First-principles data

compound, space group, system, theory, remark, result, measured
Au2InGaO4, "C2/m, monoclinic", -1% uniaxial strain parallel to [001], r2SCAN, -, longest Ga–neighbour distance in the first coordination sphere 2.041 angstrom; mean lateral strain ε_lat 0.269 %, -
ZnHgSeTe, "R3m, rhombohedral", constrained to the CdHgSeTe lattice, PBE, without LO-TO splitting, highest phonon wavenumber at q = 0 (without LO–TO splitting) 140 cm^-1, -
rocksalt lead selenide, -, -, PBE, -, cell volume per atom 30.1 Å3/atom, "volume = 28.45 Å³/atom (120 K, diffraction)"
monoclinic lithium zirconate, -, +3% equibiaxial strain in (001), RPBE, doubtful, hole eff. mass (directional harmonic avg.) 1.579 m_0, -
CoO2 (cobalt dioxide), -, "two-dimensional crystal, uniaxial strain ε_yy = +1.6%, y in-plane and ⊥ shortest lattice vector", LDA, doubtful: the smearing may have much effect on the result, electron spin polarization in an energy window around E_F -58.57 %; maximum spin magnetic moment on a single atom 0.689 Bohr magnetons, -
Zr2PtNiSi4, "Pm, monoclinic", -, PET-OMat-S (machine-learned potential), -, incompressibility 145 GPa, -
PbZrO3 (lead zirconate), "Cmcm, orthorhombic", "+2.4% strain along [100], no Poisson relaxation", r2SCAN, -, nearest-neighbor distance averaged over all atoms 2.197 angstrom; shortest Pb nearest-neighbour distance 2.468 angstrom; longest Pb–neighbour distance in the first coordination sphere 2.770 angstrom, -
HfTiSi4, "Amm2, orthorhombic", -, PBEsol, -, cell volume per atom 14.9 Å3/atom, -
InCuO, "Cmme, orthorhombic", -, PBE, doubtful: it includes the strain energy of another functional's geometry, E_f -0.43 eV atom⁻¹, -
Ir2PtPdSi4, "Pm, monoclinic", -1.6% equibiaxial strain in (001), PET-MAD-S 1.6 (machine-learned potential), -, energy difference ΔE with respect to the unstrained lattice 7.817 meV per atom; half-trace of the in-plane stress tensor (compression negative) -5.468 GPa, -
Zn2BiNbN4, "Pm, monoclinic", -0.75% equibiaxial strain in (010), PBEsol, -, longest N–neighbour distance in the first coordination sphere 2.373 angstrom; out-of-plane strain ε_⊥ for the (010) orientation 0.476 %, -
ScCu3In2O6, "C2/m, monoclinic", -, MACE-MPA-0 (machine-learned potential), -, cell volume per atom 14.0 Å3/atom, -
MgBe2As2, "P-3m1, trigonal", -, r2SCAN, doubtful: it includes the strain energy of another functional's geometry, E_f -0.44 eV atom⁻¹, -
YTe (yttrium monotelluride), "P-6m2, hexagonal", -, PBE, -, E_f -1.30 eV atom⁻¹, -
Bi2O2Se (bismuth oxyselenide), "I4/mmm, tetragonal", -, LDA, doubtful: the gap is so narrow that the bands may be inverted, effective mass of electrons 0.15 m_0, "electron mass = 0.17 m_e (tetragonal anti-ThCr2Si2 type, single crystal, in the basal plane, Shubnikov-de Haas)"
YGa2InN4, "Pmm2, orthorhombic", -, PET-OMat-S+D3(BJ) (machine-learned potential), without LO-TO splitting, highest phonon wavenumber at q = 0 (without LO–TO splitting) 610 cm^-1, -
V6Pt7Ga16, Fm-3m, -, PBE, -, E_f -0.31 eV atom⁻¹, -
InVTe2Se2, "P-6m2, hexagonal", -, optB88-vdW, -, average DOS within approximately ±0.2 eV of the Fermi level 0.590 states/eV per atom; electron spin polarization in an energy window around E_F -4.42 %; maximum spin magnetic moment on a single atom 1.319 Bohr magnetons, -
wurtzite gallium arsenide, "P6_3mc, hexagonal", "-2.4% strain along [1-100], no Poisson relaxation", Tersoff (force field), -, softest optical mode frequency at q = 0 (negative if unstable) 92.85 cm^-1, -
Cu2InGaSe4, I-4, -, PBEsol, -, length of lattice vector a 5.675 angstrom; c-axis lattice parameter 11.38 angstrom; density 5.688 g cm⁻³; nearest-neighbor distance averaged over all atoms 2.426 angstrom; shortest Ga nearest-neighbour distance 2.454 angstrom; longest Ga–neighbour distance in the first coordination sphere 2.454 angstrom, -
Ga3AlO6, "R3, rhombohedral", +2% equibiaxial strain in (0001), PBE, -, cell volume per atom 10.0 Å3/atom, -
Nb3N2O3, "Cmc2_1, orthorhombic", -, PBEsol, -, cell volume per atom 12.9 Å3/atom, -
MoAl2, "I4/mmm, tetragonal", -, PBEsol, -, softest optical mode frequency at q = 0 (negative if unstable) 246.5 cm^-1, -
AlTaO4, P2/c, -, PBEsol, -, structural energy difference relative to the P-4m2 form -190.6 meV per atom, -